First-principles data

- TaZn2Al (space group P4/mmm): HSE computed band gap 0.00 eV
- Nb2AuB2 (space group Cmmm): HSE computed band gap 0.00 eV
- InAl4AsSb4 (space group R3m): HSE computed band gap 0.55 eV
- SnTiS2Se2 (space group P3m1): SCAN0 computed band gap 1.67 eV
- Sc2InN3 (space group P-3m1): HSE computed band gap 2.11 eV
- Cs2Rb2BeAsP (space group R3m): DD-r²SCANH computed band gap 2.15 eV
- Mg4Te3S (space group Cm): GW (G₀W₀@HSE06) computed band gap 3.36 eV
- Sr2AlTaO6 (space group P4/mmm): HSE computed band gap 2.41 eV
- Y2HfO3 (space group I4/mmm), on the lattice of Y2HfN3: HSE computed band gap 0.00 eV
- Lu2SiO5 (space group C2/c): r²SCAN+rVV10 computed band gap 5.37 eV [lab value: Lu2SiO5 (monoclinic C2/c): optical gap = 6.22 eV (single crystal, 298 K, Ce-doped, (001) plate, linear extrapolation of absorption edge, optical transmission)]
- AgRu7 (space group P4/mmm): HSE12 computed band gap 0.00 eV
- LuNi4Au (space group F-43m): PBEsol+DMFT computed band gap 0.00 eV
- Lu2CrO6 (space group I-42m), +4.5% shear strain between [110] and [001]: HSE computed band gap 3.56 eV
- MoCuNi2 (space group I4/mmm): TM computed band gap 0.00 eV
- YNbO4 (space group P2/c): r²SCAN computed band gap 3.88 eV [lab value: YNbO4 (monoclinic fergusonite, C2/c): band gap = 4.55 eV (powder, UV-vis diffuse reflectance)]
- Mo2Sn3Pb (space group Fmm2): LDA computed band gap 0.00 eV